Computed values

Within DFT (r2SCAN), YCr4C4 in I4/m is found to have a net moment of 0.40 μB per atom. The (105) facet of tetragonal TlBa₄InTa₂O₁₂ in I4₁/a, no. 88 was studied in DFT (r2SCAN), where its surface energy equals 1.29 J/m². tetragonal Pd₂SeI₂ in I4₁/amd, no. 141 was studied in hybrid DFT (HSE06), where its volume equals 35.0 Å³ per atom. X1-Y₂SiO₅ was studied in DFT (r2SCAN), where its electron self-trapping energy equals 0.57 eV, its depth of the self-trapped electron's level equals 1.50 eV and its depth of the level of an electron self-trapped on Y equals 1.50 eV. The (001) facet of orthorhombic Zr₃V₂MnGe₃ in Pmmn, no. 59 was studied in DFT (r2SCAN), where its work function equals 2.96 eV. MgBeAl2Si2N6 in Pc was studied in DFT (r2SCAN), where its shear modulus equals 132 GPa and its Young's modulus equals 326 GPa. Within r2SCAN+rVV10, monoclinic AgMgPS₄ in Pc, no. 7 is found to have an energy of formation of -0.66 eV per atom. triclinic (CPSF₆)(C₂PF₆)(C₂SF₆)₁₄ in P1, no. 1 was studied in r2SCAN+rVV10, where its density equals 2.43 g/cm³, its energy above competing phases equals 566 meV/atom and its cohesive energy equals 3.81 eV/atom. Within r2SCAN+rVV10, LiAg2SbS4 in I-4 is found to have a shear modulus of 12 GPa and a Young's modulus of 33 GPa. Within DFT (r2SCAN), trigonal Ni₂Te in P3̄m1, no. 164 is found to have an energy of formation of -0.13 eV per atom. The (101) surface of Sr5O2(AsO3)(AsO4) in P21 was studied in DFT (r2SCAN), where its surface energy equals 0.64 J/m². wurtzite InAs in P63mc was studied in hybrid DFT (HSE06), where its calculated band gap equals 0.47 eV. Experiment gives InAs (wurtzite, P63mc) a band gap of 0.44 eV (nanostructure, 300 K, polarized photocurrent spectroscopy).